DFT results

Formula	Space group	System	Theory	Remark	Cell volume per atom [Å^3/atom]	measured
InGaZnO4 (IGZO)	R3m	-3% uniaxial strain along [11-20]	optB88-vdW	-	12.1	-
Rb2TlInO4	P2/m	+1% biaxial strain in the (010) plane	r²SCAN+D3(BJ)-ATM	-	16.2	-
YScS2	Cm	-	BEEF-vdW	-	19.8	-
BiAlPAs	R3m	-	MS-PBEl	-	27.8	-
Cu3In2GaTe6	Cm	-	HSE06	-	29.6	-
Pt2AlGe	Pmc21	-	PET-OMAD-S (machine-learned potential)	-	15.8	-
AgScSe2	R-3m	-	PET-OMat-S (machine-learned potential)	-	27.0	-
In2NP	P3m1	at 1.5 GPa	PBEsol	-	19.7	-
V3Co4Zn	R-3m	-	MACE-MPA-0 (machine-learned potential)	-	11.9	-
Cd2GeSiN4	I-4	-	r²SCAN	-	12.4	-
epsilon-FeSi-type nickel monosilicide	-	-1% biaxial strain in the (001) plane	HSE06	-	11.1	unstrained NiSi (Pnma): volume = 12.15 Å³/atom (diffraction)
Si3GeS4Se4	P1	-	r²SCAN+D3(BJ)	-	25.3	-
GaB3N3P	R3m	-	HSE06	-	8.6	-
Mn2CoSn	F-43m	+2% biaxial strain in the (111) plane	PBEsol	doubtful	13.3	-
LiHfCu4	F-43m	-	PET-OMAD-S (machine-learned potential)	-	13.4	-
Ga5PSb4	I-4	-	LDA	-	25.9	-